Simulation summary

Compound, Space group, Case, experimental value, Functional, Result
Au₈Cu₂Mn, "C2/m, monoclinic", +0.75% biaxial strain in the (100) plane, -, DFT (PBEsol), length of lattice vector a 14.06 Å; b-axis length 4.067 Å; c lattice constant 6.431 Å; D_calc 16.75 g cm⁻³; average nearest-neighbour interatomic distance 2.705 Å; shortest bond length from Au to its first coordination sphere 2.673 Å
Al₅BiN₂P₂, "I4̄m2, tetragonal", -, -, PET-OMat-S (machine-learned potential), elastic stiffness constant C44 9.15 GPa; Poisson's ratio (Hill) 0.387; longitudinal sound velocity v_l (polycrystalline) 5.279 km s⁻¹; transverse sound velocity v_t of the polycrystalline aggregate 2.268 km s⁻¹; θ_D^el 292.4 K
Al₃CuP₂Se₂, "P4̄m2, tetragonal", -, -, ωB97X, calculated electronic band gap 6.58 eV
Co₄Ga, "I4/m, tetragonal", -1.2% biaxial strain in the (001) plane, -, DFT-LDA, atomic volume 10.3 Å³/atom
O₆ScTi₂V, "R3, rhombohedral", R3 order with 62% unlike pairs, -, PET-OMat-S (machine-learned potential), energy relative to the R3 ordering with 100% unlike pairs -1.831 meV/atom
CdHfPd₂, "Fm3̄m, cubic", -, -, HSE06 hybrid DFT, density of states N(E) averaged over approximately E_F ± 0.2 eV 0.457 states/eV per atom; ⟨v_F⟩ 7.025 10⁵ m/s; isotropic shear modulus μ (Hill approximation) 41.50 GPa; Young's modulus (Voigt–Reuss–Hill average) 113.8 GPa; elastic stiffness constant C11 174.6 GPa; elastic stiffness constant C12 133.9 GPa
TiSnS2Se2, Cm, "-2.4% uniaxial strain along [010], other dimensions held", -, rev-vdW-DF2, density of states N(E) averaged over approximately E_F ± 0.2 eV 0.199 states/eV per atom
Au₆BiNi₃Sn₂, "P3m1, trigonal", -, -, SevenNet-l3i5 (machine-learned potential), frequency of the lowest Γ-point optical mode (negative values denote imaginary frequencies) 16.22 cm^-1
O₃PbSn, "R3̄, rhombohedral", at 10 GPa, "O3PbSn (Fd-3m) at ambient pressure: band gap = 2.8 eV (powder, UV-vis diffuse reflectance)", MS2, calculated direct band gap 2.832 eV
ZrGe, Pnma, -, -, r2SCAN meta-GGA, heat of formation -0.88 eV/atom
ClPrSe, "P4/nmm, tetragonal", on the lattice of PrTeCl, -, DFT (PBEsol), magnetization M 0.67 μB/atom
Co₅Ta₃, "Cmmm, orthorhombic", at 4 GPa, -, HSE06 hybrid DFT, calculated electronic band gap 0.00 eV